compound & space group & case & method & result & expt. \\
\hline
matlockite-type gadolinium oxychloride & - & - & GGA-PBEsol & unit-cell parameter a 3.903 angstrom; unit cell dimension c 6.642 angstrom; volumetric mass density 6.851 g cm⁻³; average nearest-neighbor distance ⟨dNN⟩ 2.517 angstrom; min. Cl–1NN distance 3.022 angstrom; longest Cl–neighbour distance in the first coordination sphere 3.903 angstrom & a = 3.95, c = 6.672 Å (powder X-ray diffraction) \\
monoclinic La2Sc4As2S & Cm & - & r2SCAN meta-GGA & unit-cell parameter a 12.43 angstrom; b-axis lattice constant 3.869 angstrom; unit cell dimension c 9.069 angstrom; volumetric mass density 4.875 g cm⁻³; average nearest-neighbor distance ⟨dNN⟩ 2.722 angstrom; β (conventional cell) 92.68 degrees & - \\
monoclinic ordered Hf0.25Zr0.75Se3 & Cm & - & HSE06+D3 & unit-cell parameter a 10.79 angstrom; b-axis lattice constant 7.474 angstrom; unit cell dimension c 10.44 angstrom; volumetric mass density 6.030 g cm⁻³; average nearest-neighbor distance ⟨dNN⟩ 2.523 angstrom; β (conventional cell) 113.7 degrees & - \\
monoclinic HfTiFe3Sb2 & Cm & chemically ordered, R3m & HSE06 hybrid DFT & unit-cell parameter a 4.200 angstrom; unit cell dimension c 20.71 angstrom; volumetric mass density 10.04 g cm⁻³; average nearest-neighbor distance ⟨dNN⟩ 2.559 angstrom & - \\